First-principles data

orthorhombic BiNi₆Sb (Cmmm) / DFT-HSE06 (remark: doubtful: it relaxed to a cell whose proportions differ from the given one's by over 8%) / theoretical bandgap 0.00 eV
monoclinic Rh₂Zn₂InScO₈ (C2/m) / GW (G0W0 from HSE06) / theoretical bandgap 2.93 eV
NbCoP (P-62m) / TPSS / theoretical bandgap 0.00 eV
Sc3N (P63/mcm) / HSE12 / theoretical bandgap 0.00 eV
tetragonal GaAg₂SrSi (I4mm) / DFT-r2SCAN / theoretical bandgap 0.00 eV
cubic PbMg₆O₈ (Fm3̄m) / WC / theoretical bandgap 2.38 eV
wurtzite ZnO (P63mc), +1.5% shear strain between [1-100] and [11-20] / DD-r2SCANH / theoretical bandgap 3.25 eV [lab value: unstrained ZnO (P63mc): band gap 3.4 eV]
SrPbSO6 (P312) / DFT-HSE06 / theoretical bandgap 3.22 eV
monoclinic ReMo₂SSe₅ (Cm), (001) biaxial strain, ε = -2.4% / HSE06+D3(BJ) / theoretical bandgap 0.00 eV
ruarsite (RuAsS) / B1WC / theoretical bandgap 1.71 eV [lab value: optical gap 1.2 eV (arsenopyrite type, 298 K, approximate, diffuse reflectance)]
LaPtSi3 (I4mm) / DFT-PBEsol / theoretical bandgap 0.00 eV
rhombohedral TiAl₂SrO₆ (R3̄) / DD-r2SCANH / theoretical bandgap 6.72 eV
monoclinic Tl₃Sr₂BaS₃Cl₃ (Cm) / DFT-HSE06 / theoretical bandgap 3.47 eV
monoclinic Ga₃CuIn₂O₆ (C2/m), (001) biaxial strain, ε = -1.5% / PBEsol+DMFT / theoretical bandgap 0.00 eV
cubic Li₃NaBr₄ (Pm3̄m) / GW (G0W0 from PBEsol) / theoretical bandgap 6.96 eV
orthorhombic AgNCO (Cmcm), biaxially strained by +1.6% in the (010) plane, cell otherwise fixed / rVV10 / theoretical bandgap 1.91 eV [lab value: unstrained AgNCO (Cmcm): optical gap 4.0 eV (optical)]